DFT results

Bi2Sn5S8 (bismuth tin sulfide) (space group P-3m1, No. 164) | hybrid DFT (HSE06) | calculated monolayer band gap 0.25 eV
Li(XeF2)3(AsF6) (space group P21) | r2SCAN+rVV10 | As–F nearest-neighbor distance 1.73 Å | Li–F nearest-neighbor distance 1.93 Å | Xe–F nearest-neighbor distance 1.98 Å
Ba6Te3SeS2 (space group C2/m, No. 12), N-on-S substitution (N_S) | r2SCAN+rVV10 with HSE06 band edges | unpaired electron number in the q = +2 state 1 | unpaired electron number in the q = +1 state 0.00 | unpaired electron number in the q = 0 state 1 | unpaired electron number in the q = -1 state 0.00
dilithium cyanamide (space group I4/mmm, No. 139), Cu-on-Li substitution (Cu_Li) | r2SCAN with HSE06 band edges | emission FWHM at 300 K for electron capture in charge state +1 0.67 eV
ZrFexCo1−xSi (x = 0.75) (space group Pnma, No. 62), random substitutional alloy | DFT (r2SCAN) | alloy mixing energy E_mix 21.8 meV atom⁻¹ | alloy interaction parameter 0.348 eV per shared site | total spin moment per atom 0.58 μ_B/atom | mass density 6.37 g cm⁻³ | relative volume deviation from Vegard's law 0.1 %
ordered Hf0.5Zr0.5O2 (space group Pc, No. 7), complex of a Ga-on-Hf substitution and a Si-on-Hf substitution (Ga_Hf–Si_Hf), ordered mixed crystal | DFT (r2SCAN) | association energy (Ga_Hf^{-1} + Si_Hf^{+1} ⇌ (Ga_Hf-Si_Hf)^{0}, positive if bound) 0.70 eV | association energy (Ga_Hf^{-1} + Si_Hf^{0} ⇌ (Ga_Hf-Si_Hf)^{-1}, positive if bound) 0.56 eV
LaMo6Se8 (space group R-3), (11-20) surface, ending in half a plane of Se over half a plane of Se and Mo | DFT (r2SCAN) | vacuum work function 5.1 eV
In2Te2Se(010) (space group Cc, No. 9), TeSe-terminated, with In beneath, from the bulk band edges | hybrid DFT (HSE06) | electron affinity χ 4.0 eV
ZnTe (space group F-43m), Cl on Te's site | hybrid DFT (HSE06) (remark: the host may rearrange around Cl_Te(-1)) | magnetic moment (q = -1) 0 Bohr magnetons
Sc4CON2 (space group I4/mmm, No. 139) | DFT (r2SCAN) | Sc–C nearest-neighbor distance 2.23 Å | Sc–N nearest-neighbor distance 2.26 Å | Sc–O nearest-neighbor distance 2.26 Å
HTeO3 (space group Pna21, No. 33), N-on-O substitution (N_O), 4a position, fractional coordinates 0.23, 0.0, 0.68, equilibrated with the crystal's decomposition phases | r2SCAN+rVV10 with HSE06 band edges | energy of defect formation with the Fermi level at the gap centre 3.32 eV
Fe-Co-Al compound FeCo5Al6 (space group Cmmm, No. 65), (100) surface, FeCo5Al6-terminated, with FeCo5Al6 beneath | DFT (r2SCAN) | out-of-plane displacement of outer iron atoms (positive away from the slab centre) 0.14 Å | out-of-plane displacement of outer cobalt atoms (positive away from the slab centre) 0.00 Å | out-of-plane displacement of outer aluminum atoms (positive away from the slab centre) 0.05 Å
La-Ni-In compound La2Ni2In (space group Pbam, No. 55), isolated Si solute atom | DFT (r2SCAN) (remark: it replaces Ni; with a chemical potential of -0.35 eV for the replaced atom) | enthalpy of solution from the pure element -1.22 eV
NdNiAl4 (space group Cmcm), (112) surface, ending in Al over Ni | DFT (r2SCAN) | out-of-plane displacement of outer aluminum atoms (positive away from the slab centre) -0.07 Å
aluminium arsenide, S interstitial migration, charge state 0 | DFT (r2SCAN) | E_m (3D) 0.85 eV
θ-aluminum(III) oxide (space group C2/m, No. 12), complex of a Ga-on-Al substitution and a Hf-on-Al substitution (Ga_Al–Hf_Al) | hybrid DFT (HSE06) (remark: shallow levels aren't counted) | highest charge state in which the defect is stable 1 e | most negative thermodynamically stable charge state -1 e
hexagonal BaZrSe3 (space group P63/mmc), (10-11) surface, ending in half a plane of Se over Zr and, on the other side, ending in half a plane of Se over BaSe | r2SCAN+rVV10 | avg. surface energy γ_s 0.53 J m⁻² | tensile surface stress averaged over both faces and all in-plane directions 0.7 N/m
MgZn2Te3 (space group Cc), (010) surface, ending in MgZnTe2 over ZnTe | r2SCAN+rVV10 | out-of-plane displacement of outer tellurium atoms (positive away from the slab centre) 0.21 Å | out-of-plane displacement of outer magnesium atoms (positive away from the slab centre) -0.52 Å | out-of-plane displacement of outer zinc atoms (positive away from the slab centre) -0.56 Å
fibrous red phosphorus (P), substitutional Si dopant (Si_P), 2i site at (0.08, 0.42, 0.07) | r2SCAN+rVV10 with HSE06 band edges | unpaired electron number in the q = +1 state 0.00 | unpaired electron number in the q = 0 state 1 | unpaired electron number in the q = -1 state 0.00
BaCr10S16 (barium chromium sulfide) (space group P-1, No. 2), (010) surface, terminated by 2 S, with BaCr2 beneath, from the bulk band edges | hybrid DFT (HSE06) | valence band maximum below the vacuum level 6.7 eV
CaP4 (space group P21/c), (001) surface, ending in half a plane of P over P and P, from the bulk band edges | DFT (r2SCAN) | electron affinity χ 4.7 eV
Ba2YGaTe5 (barium yttrium gallium telluride) (space group Cmc21, No. 36) | r2SCAN+rVV10 | convex hull distance ΔE_hull 0.0 meV atom⁻¹ | cohesive energy per atom 4.26 eV per atom | mass density 5.58 g cm⁻³ | SOC-corrected formation energy -1.544 eV per atom
Sr2Zn2As3 (strontium zinc arsenide) (space group C2/m, No. 12), C-on-As substitution (C_As), Wyckoff 4i, x = 0.11, y = 0, z = 0.96, growth conditions giving the defect its lowest formation energy | r2SCAN with HSE06 band edges | energy of defect formation with the Fermi level at the gap centre 3.13 eV
α-SnSe (space group Pnma) | r2SCAN+rVV10 | calculated E_g (direct) 1.13 eV | calculated band gap in the presence of spin-orbit coupling 0.84 eV [measured: smallest direct gap 1.07 eV (orthorhombic (GeS-type, Pnma), single crystal, 20 K, photoreflectance), band gap 0.9 eV (orthorhombic GeS type)]